DFT results

DFT-r2SCAN predicts that hafnium chromium nitride (Hf5CrN6) (C2/m) (remark: not the ground state) has a cell volume per atom of 11.2 Å3/atom.
DFT-PBEsol gives sodium uranium fluoride (NaUF6) (R-3) a cell volume per atom of 14.9 Å3/atom.
PET-OMat-S (machine-learned potential) predicts that the Mn-Fe-Pd-Ni compound MnFePdNi5 (P4/mmm) has a cell volume per atom of 11.8 Å3/atom.
DFT-r2SCAN predicts that MgSiB4 (Pmmm) has a cell volume per atom of 8.9 Å3/atom.
vdW-DF2 predicts that the Cr-Rh-Co-Ni compound Cr2Rh2CoNi (Pm) has a cell volume per atom of 12.9 Å3/atom.
DFT-PBEsol gives PdSiTe (Pca21) a cell volume per atom of 19.6 Å3/atom.
PET-OMAD-S (machine-learned potential) predicts that In2GaAlAs4 (P3m1) has a cell volume per atom of 25.5 Å3/atom.
DFT-r2SCAN predicts that the Co-Ir-In compound CoIr2In3 (P-3m1) (remark: doubtful) has a cell volume per atom of 16.5 Å3/atom.
PET-OMat-S (machine-learned potential) predicts that SbB3P3As (Cm) has a cell volume per atom of 17.0 Å3/atom.
DFT-r2SCAN gives the Ir-Ni compound Ir8Ni3 (C2/m) (under an applied pressure of 5 GPa) a cell volume per atom of 13.2 Å3/atom.
DFT-PBEsol predicts that Ga3In3P2Sb4 (Cm) has a cell volume per atom of 28.3 Å3/atom.
DFT-PBEsol predicts that Cd3Hg4Se2Te5 (R3m) has a cell volume per atom of 32.7 Å3/atom.
DFT-HSE06 gives AgZn5 (F-43m) a cell volume per atom of 15.5 Å3/atom.
Measurements on ZrRuSi (P-62m) find a volume of 15.78 Å³/atom (diffraction). DFT-r2SCAN predicts that zirconium ruthenium silicide (ZrRuSi) (Imm2) has a cell volume per atom of 16.7 Å3/atom.
PET-OMAD-S (machine-learned potential) gives the Rh-In-Al compound Rh4InAl3 (P4/mmm) a cell volume per atom of 13.9 Å3/atom.
DFT-r2SCAN gives HfGe2SiO8 (Cmmm) a cell volume per atom of 9.7 Å3/atom.
PET-OMat-S (machine-learned potential) gives SnAs2Se2Te2 (I-4m2) a cell volume per atom of 27.5 Å3/atom.
PET-MAD-S 1.6 (machine-learned potential) gives Ba3WO6 (tribarium tungstate) (Fm-3m) a cell volume per atom of 17.3 Å3/atom.
DFT-HSE06 predicts that the Fe-Mn-Ni compound Fe3MnNi12 (P4/mmm) has a cell volume per atom of 11.3 Å3/atom.
OFR2 gives AsTe2 (P-3m1) a cell volume per atom of 27.2 Å3/atom.
DFT-PBEsol predicts that wurtzite AlP (P63mc) (-1.5% biaxial strain in the (0001) plane) has a cell volume per atom of 20.0 Å3/atom.
As measured, unstrained Li2SiO3 (Cmc21) has a volume of 9.83 Å³/atom (298 K, diffraction). DFT-PBEsol predicts that Li2SiO3 (lithium metasilicate) (Cmc2_1) (+1.2% uniaxial deformation along [010]) has a cell volume per atom of 9.9 Å3/atom.
DFT-r2SCAN gives TiNbV2N4 (P4/mmm) (+2% biaxial strain in the (110) plane) a cell volume per atom of 9.8 Å3/atom.
Experiment gives C7H4Br2O (P21/m) a volume of 12.96 Å³/atom (123 K, diffraction). rVV10 predicts that C7H4Br2O (P21/m) has a cell volume per atom of 12.6 Å3/atom.
r²SCAN+D3(BJ) predicts that Ge2S2SeTe (Pm) ((100)-plane biaxial strain: +0.5%) has a cell volume per atom of 23.0 Å3/atom.
SevenNet-0 (machine-learned potential) predicts that ruthenium titanium niobium nitride (RuTi2NbN4) (R3m) has a cell volume per atom of 10.4 Å3/atom.
PET-MAD-S 1.6 (machine-learned potential) gives Ti2PSn (P6_3/mmc) a cell volume per atom of 17.9 Å3/atom.
PET-OMat-S (machine-learned potential) gives zirconium platinum nickel silicide (Zr2PtNiSi4) (Pm) ((100)-plane biaxial strain: -1.5%) a cell volume per atom of 15.9 Å3/atom.
DFT-r2SCAN predicts that zirconium molybdenum tin sulfide (ZrMoSn2S8) (C2/m) (+1.2% uniaxial deformation along [100]) has a cell volume per atom of 23.4 Å3/atom.
Experimentally, AgBiTe2 (P-3m1) has a volume of 29.89 Å³/atom (diffraction). r²SCAN+rVV10 gives AgBiTe2 (P4/mmm) a cell volume per atom of 29.4 Å3/atom.
DFT-PBEsol gives hafnium tantalum nitride (Hf3Ta5N8) (Amm2) a cell volume per atom of 10.8 Å3/atom.
DFT-PBEsol gives Ba2SbSiAs (P21/m) a cell volume per atom of 33.7 Å3/atom.